Computed values

ZrSi2C2Sn (space group Imm2, orthorhombic) by DFT-r2SCAN => electronic density of states near the Fermi level (within about 0.2 eV) 0.424 states/eV per atom
CaZn2NSb (space group Pmmm, orthorhombic), pressure: 4.5 GPa by DFT-PBEsol => electronic density of states near the Fermi level (within about 0.2 eV) 0.271 states/eV per atom
MnAu (space group Pm-3m, cubic), uniaxial strain ∥ [001]: -0.5% by vdW-DF => volume per atom 17 A^3/atom
WMoO6 (space group P4/nmm, tetragonal), pressure: 5 GPa by HSE06@PBE => calculated energy gap 1.8 eV
luzonite-type In3GaAs4 (space group P-43m, cubic), uniaxial strain ∥ [110]: -4.5% by PET-OMAD-S (machine-learned potential) => E_strain 13.16 meV per atom, uniaxial stress (tension positive) -3.508 GPa
TiRuO3 (space group R3c) by DFT (LDA) => volume per atom 10 A^3/atom
Au3Ag2Sn (space group C2/m, monoclinic) by DFT-PBE => electronic density of states near the Fermi level (within about 0.2 eV) 0.236 states/eV per atom
LiCoGaF6 (space group P321, trigonal) by PBE+U => unit cell dimension a 8.700 Å, unit-cell parameter c 4.629 Å
GeSe, 2D sheet, strained -1.5% along both in-plane axes by DFT-PBE => calculated energy gap 1.0 eV
TiNiAs (space group Pnma, orthorhombic) by DFT-PBE => formation energy -0.8 eV atom⁻¹
Sr3GaN3 (space group P63/m, hexagonal) by PET-OMat-S (machine-learned potential) => volume per atom 20 A^3/atom [observed: volume = 19.25 Å³/atom (235 K, diffraction)]
beta-Sn3N4 (space group P63/m, hexagonal) by DFT (LDA) => harmonic average of the effective mass of holes over crystal directions 3.504 m_e, arithmetic mean of the Voigt and Reuss shear moduli 43.77 GPa, E_Hill 118.1 GPa, elastic modulus C11 178.5 GPa, elastic modulus C12 120.2 GPa, elastic modulus C13 71.59 GPa [observed: Sn3N4 (γ, spinel, Fd-3m): shear modulus = 64 GPa (nanoindentation)]